Simulation summary

A sheet of InGaSe2 (P63mc) (2 layers) was studied in HSE06@PBE, where its calculated bandgap equals 1.72 eV. AlGa$_2$P$_3$ (I$\bar{4}$m2) was studied in PBE0, where its calculated bandgap equals 2.96 eV. normal spinel SnMg$_2$O$_4$ (Fd$\bar{3}$m) was studied in DFT-r2SCAN, where its calculated bandgap equals 2.54 eV. A sheet of In4Se3S (Pmn21) (1 layer) was studied in RPBE+D3, where its calculated bandgap equals 1.77 eV. The (110) surface of Ni2MnIn (Fm-3m) (6.4 Å film) was studied in DFT (LDA), where its calculated bandgap equals 0.00 eV. cubic Na$_2$S (111) (3.8 Å film) was studied in PBE+D3, where its calculated bandgap equals 2.71 eV. Within DFT-PBEsol, MnS$_2$ (001) (Pa$\bar{3}$) (5.4 Å film) is found to have a calculated bandgap of 0.00 eV. Al$_4$AsSb$_3$ (P$\bar{4}$3m) was studied in WC, where its calculated bandgap equals 0.74 eV. A 2D slab of GeSiO$_3$ (R$\bar{3}$) (2 layers) was studied in rev-vdW-DF2, where its calculated bandgap equals 3.21 eV. Ba2CaMoO6 (Fm-3m) was studied in vdW-DF, where its calculated bandgap equals 2.05 eV. Within WC, TiZrO$_4$ (001) (P2/c) (10.2 Å film) is found to have a calculated bandgap of 2.25 eV. As measured, bulk TiZrO4 (alloy, Pbcn) has a band gap of 3.65 eV (diffuse reflectance at room temperature). SnMg (Pmmn) was studied in DFT (LDA), where its calculated bandgap equals 0.00 eV. Pb2Si (Imm2) was studied in MS2, where its calculated bandgap equals 0.00 eV. Within HSE06@PBE, a 2D sheet of monoclinic aluminum chloride (C2/m) (3 layers thick) is found to have a calculated bandgap of 6.78 eV. Within r2SCAN+D3(BJ), vacancy-ordered double perovskite PbCs$_2$Cl$_6$ (111) (12.5 Å film) is found to have a calculated bandgap of 1.86 eV. Within DFT-r2SCAN, the (100) surface of GeSi2C2Sn (Imm2) (7.8 Å film) is found to have a calculated bandgap of 0.00 eV.